{"compound": "GdIr₂Si₂", "space_group": "I4/mmm", "system": "(001) in-plane biaxial strain of +1%", "method": "rev-vdW-DF2+U+SOC", "net magnetic moment μ [μB per atom]": 0.00}
{"compound": "RaPbSe2", "space_group": "R-3m", "method": "HISS", "mean atomic volume [Å³/atom]": 34.1}
{"compound": "wurtzite gallium(III) phosphide", "space_group": "P6₃mc", "system": "1.5 GPa", "method": "PBEsol+D4", "lowest ω_opt(Γ) (< 0 if imaginary) [cm^-1]": 70.23, "ε∞ (isotropic average)": 10.21, "long-wavelength index of refraction (isotropic average)": 3.195, "experimental value": "GaP (cubic, F-43m) at ambient pressure: electronic permittivity = 8.8; GaP (zincblende, F-43m) at ambient pressure: refractive index = 3.32 (at 299792 nm, at 1 THz)"}
{"compound": "FeSi (iron monosilicide)", "space_group": "P6/mmm", "system": "keeping the FeGe lattice", "method": "MACE-MPA-0 (machine-learned potential)", "remark": "without LO-TO splitting", "highest optical phonon frequency at Γ [cm^-1]": 286, "experimental value": "unstrained FeSi (cubic B20, P213): highest zone-centre phonon = 436 cm⁻¹ (Raman scattering)"}
{"compound": "V₅WN₆", "space_group": "P6̄2m", "method": "SCAN+rVV10", "remark": "doubtful: it includes the strain energy of another functional's geometry", "formation energy [eV atom⁻¹]": -1.30}
{"compound": "InMnSn", "space_group": "P4/nmm", "method": "GGA-PBEsol", "lowest ω_opt(Γ) (< 0 if imaginary) [cm^-1]": 67.16}
{"compound": "Ti2AlC", "space_group": "R-3m", "system": "-1.5% biaxial strain in the (11-20) plane", "method": "HSE06", "density of states within about 0.2 eV of the Fermi energy [states/eV per atom]": 0.240, "mean Fermi speed [10⁵ m/s]": 5.746, "E_strained − E_unstrained [meV/atom]": 7.058, "average in-plane stress (tensile positive) [GPa]": -5.606}
{"compound": "CaInGe", "space_group": "P6₃/mmc", "method": "LDA", "formation energy [eV atom⁻¹]": -0.43}